DFT results

We ran HSE06 on LiTiSe₂ (P3̄m1) (pressurized to 4 GPa) and found that its computed E_gap is 0.00 eV.
We ran HSE06 on HfZr₂TiN₄ (Pmm2) and found that its density of states within about 0.4 eV of the Fermi energy is 0.296 states/eV per atom.
We ran PET-OMat-S (machine-learned potential) on Ni₃Cu₂Al (C2/m) (remark: without LO-TO splitting) and found that its highest Γ-point phonon frequency is 324 1/cm.
When Ta3W2Nb3 (Imm2) is calculated with r²SCAN, the mass per unit volume is 14.17 g/cc, the mean nearest-neighbor separation is 2.794 Å, the lattice parameter a is 3.251 Å, the b-axis length is 4.651 Å, the unit cell dimension c is 18.43 Å and the average distance from the Nb site to its first coordination shell is 2.911 Å.
When CN₂OSe₂ (P2₁2₁2₁) is calculated with r2SCAN+D3(BJ), the median photon energy hν for optical transitions is 5.419 eV.
When Pb₂IrO₄ (P4/mmm) is calculated with PBEsol, the ΔEf is -0.78 eV/atom.
When Cu₇Sn₃ (C2/m) (+3% [001] uniaxial strain) is calculated with r²SCAN, the longest center-to-vertex distance in the Sn coordination polyhedron is 3.056 Å and the strain averaged over the two transverse directions is -1.480 %.
When HfMoNb (P3m1) is calculated with sX-LDA, the density of states within about 0.2 eV of the Fermi energy is 0.868 states/eV per atom and the average Fermi velocity is 4.498 10⁵ m/s.
When CdIn2Se4 (P-42m) is calculated with PBEsol, the stiffness matrix element C33 is 40.83 GPa, the stiffness matrix element C44 is 21.75 GPa, the isotropic Poisson ratio (VRH) is 0.286, the polycrystalline longitudinal elastic wave velocity vl is 3.140 km/s, the aggregate shear-wave velocity VS is 1.720 km/s and the ΘD (elastic) is 187.4 K.
When indium(II) sulfide (I4/mmm) (pressurized to 1.5 GPa) is calculated with HSE06, the volume is 21.7 Å³/atom. As measured, InS (Pnnm) at ambient pressure has a volume of 23.29 Å³/atom (diffraction).
When Co2PtCu4 (Imm2) is calculated with HSE06, the computed E_gap is 0.00 eV.
We ran GW (G0W0 from HSE06) on krypton (Im3̄m) and found that its photon energy at which the absorption coefficient reaches 10 μm⁻¹ is 12.07 eV, its reflectance (589 nm) is 2.296 %, its index of refraction at 589 nm is 1.357, its extinction coefficient κ (λ = 589 nm) is 0.000, its index of refraction at 193 nm is 1.402 and its extinction coefficient κ (λ = 193 nm) is 0.000. In experiments on Kr (solid, Fm-3m), the refractive index is 1.346 (at 546.1 nm, solid at the triple point).
When Hf₃TiTa₄Si₄ (Amm2) is calculated with r²SCAN, the longest center-to-vertex distance in the Hf coordination polyhedron is 2.765 Å.
When Zr5GaGe2 (I4/mcm) is calculated with PET-OMat-S (machine-learned potential) (remark: without LO-TO splitting), the highest Γ-point phonon frequency is 256 1/cm.
We ran PET-OMat-S (machine-learned potential) on Mn₂IrCo₂PdGa₂ (P4̄m2) ((001) in-plane biaxial strain of +1.2%) and found that its E_strain is 2.088 meV/atom and its average in-plane normal stress (+ tensile, − compressive) is 2.165 GPa.
When As4Te3 (R-3m) is calculated with PBEsol, the density of states within about 0.2 eV of the Fermi energy is 0.090 states/eV per atom.
We ran RPA@r2SCAN on TaCr₂BC (Pmc2₁) (remark: doubtful: it includes the strain energy of another functional's geometry) and found that its ΔEf is -0.04 eV/atom.
We ran HSE06 on Sr4CuAuAs2 (P4/mmm) (P4/mmm order with 67% unlike pairs) (remark: doubtful: it includes the strain energy of another functional's geometry) and found that its energy per atom referenced to the P4/mmm-ordered phase with 100% unlike pairs is 84.26 meV/atom.
We ran EAM (force field) on Pd4CoNi4 (I4/mmm) (remark: without LO-TO splitting) and found that its highest Γ-point phonon frequency is 244 1/cm.
We ran HSE06 on Bi₂Ga₂S₃Te₃ (R3m) and found that its computed E_gap is 0.47 eV.
We ran HSE06 on Sc2Ir3Pb2 (R3m) (on the lattice of Sc2Ir3Sn2) and found that its density of states within about 0.2 eV of the Fermi energy is 0.250 states/eV per atom.
We ran PBEsol on a 2D form of HfTaS₂Se₂ and found that its E_vac − EF is 5.04 eV.
When Sc₄Hf₂TlIn (P4/mmm) ((001) in-plane biaxial strain of -0.75%) is calculated with PBEsol, the density of states within about 0.4 eV of the Fermi energy is 0.996 states/eV per atom, the E_strain is 0.684 meV/atom and the average in-plane normal stress (+ tensile, − compressive) is -0.650 GPa.
We ran HSE06 on AcCd₂BiO₆ (R3) ((0001) in-plane biaxial strain of -3.6%) and found that its average electron effective mass is 0.30 m_0.
We ran r²SCAN on tetragonal dimolybdenum boride ((100) in-plane biaxial strain of +3%) and found that its density of states within about 0.2 eV of the Fermi energy is 0.617 states/eV per atom, its E_strain is 34.83 meV/atom and its average in-plane normal stress (+ tensile, − compressive) is 14.90 GPa.
We ran PBEsol on B5Al3PSb7 (Pmm2) (-2.4% uniaxial strain along [100]) and found that its density of states within about 0.4 eV of the Fermi energy is 0.128 states/eV per atom, its E_strain is 3.726 meV/atom and its uniaxial stress σ (positive in tension) is -2.403 GPa.
We ran r2SCAN+rVV10 on Sn2H2Cl4 (P21/c) (at 1.5 GPa) and found that its directional harmonic mean hole mass ⟨1/mh*⟩⁻¹ is 1.562 m_0.
When Rb₂NbI₆ (Fm3̄m) is calculated with PBEsol+DMFT, the largest long-lived d-shell local moment in the paramagnetic state is 0.970 μ_B, the largest unscreened (instantaneous) d-shell local moment is 1.753 μ_B and the mass enhancement m*/m is 2.120.
We ran SevenNet-0 (machine-learned potential) on La₂Ag₃Pd (Pmm2) and found that its wavenumber of the lowest-lying optical phonon at the Brillouin zone centre (negative if imaginary) is 24.48 1/cm.
When YRhC (P4₂/mmc) is calculated with HSE12s, the density of states within about 0.2 eV of the Fermi energy is 0.392 states/eV per atom.
We ran LAK on strontium digallide (P6/mmm) (+4.5% [11̄00] uniaxial strain) (remark: doubtful) and found that its E_strain is 17.77 meV/atom.
We ran PBEsol on Cs₂MgSnP₂ (P4̄m2) and found that its ΔEf is -0.38 eV/atom.